Simulation summary

Crystal & Symmetry & experimental value & Theory & Average volume per atom [Å^3/atom] \\
\hline
LiAgTaNbO$_{6}$ & No. 5 & - & SevenNet-0 (machine-learned potential) & 14 \\
InBN2 & P-4m2 & - & PBE & 10 \\
Ta$_{2}$VC$_{3}$ & No. 71 & - & PBE & 11 \\
A15 V$_{3}$As & No. 223 & - & r2SCAN & 13 \\
Mo$_{3}$MnAl$_{2}$ & No. 99 & - & PBEsol & 14 \\
Sn & No. 194 & Sn (I41/amd): volume = 27.05 Å³/atom (diffraction) & PBEsol & 35 \\
In$_{2}$AlAs$_{3}$ & No. 8 & - & LDA & 26 \\
CaSb$_{2}$ & No. 11 & - & PET-OMat-S (machine-learned potential) & 29 \\
InS & No. 12 & InS (Pnnm): volume = 23.29 Å³/atom (diffraction) & PET-OMat-S+D3(BJ) (machine-learned potential) & 22 \\
FeCo$_{6}$ & No. 166 & - & PBEsol & 11 \\
HfZr & R-3m & - & PET-OMAD-S (machine-learned potential) & 22 \\
Rb$_{2}$OsBr$_{6}$ & No. 225 & - & PBEsol & 31 \\
CSi$_{5}$ & No. 156 & - & PBE & 17 \\
tetragonal PbTiO$_{3}$ & No. 99 & volume = 12.63 Å³/atom (diffraction) & PBE+U & 13 \\
Janus SnSSe & P3m1 & - & PET-MAD-S 1.6+D3(BJ) (machine-learned potential) & 24 \\
K3GaP2 & C2/c & - & PBE & 38 \\
HfTeHF & No. 47 & - & PBE & 22 \\
Ge$_{3}$Si$_{3}$N$_{8}$ & No. 174 & - & r2SCAN+D3(BJ) & 11 \\
YRh$_{2}$Si$_{2}$ & No. 139 & - & PBEsol & 16 \\
In$_{4}$Sb$_{3}$N & No. 215 & - & PBE & 30 \\
Sc$_{4}$PdPt$_{3}$Sb$_{4}$ & No. 215 & - & PBEsol & 21 \\
Sc$_{2}$CS & No. 156 & - & MACE-MPA-0 (machine-learned potential) & 19 \\
trigonal InGaAl2N4 & P3m1 & - & PBE & 12 \\
Ni$_{3}$Fe & No. 139 & Ni3Fe (Pm-3m): volume = 11.14 Å³/atom (diffraction) & EAM (force field) & 11 \\
hcp Zn & - & volume = 15.21 Å³/atom (diffraction) & PBE+D4 & 15 \\
AlGa$_{2}$B$_{3}$N$_{6}$ & No. 8 & - & PET-MAD-S 1.6 (machine-learned potential) & 8 \\
layered hexagonal AlN & - & AlN (P63mc): volume = 10.43 Å³/atom (diffraction) & PET-OMat-S (machine-learned potential) & 10 \\
W$_{3}$MoRu$_{2}$ & No. 38 & - & PBEsol & 15 \\
GaLuIn2O6 & R3 & - & PBE+D3 & 13 \\
GeSnSi$_{4}$N$_{8}$ & No. 6 & - & PET-OMAD-S (machine-learned potential) & 12 \\
HgZnF$_{4}$ & No. 65 & - & PET-MAD-S 1.6 (machine-learned potential) & 14 \\
PtNiGe & No. 59 & - & r2SCAN & 14 \\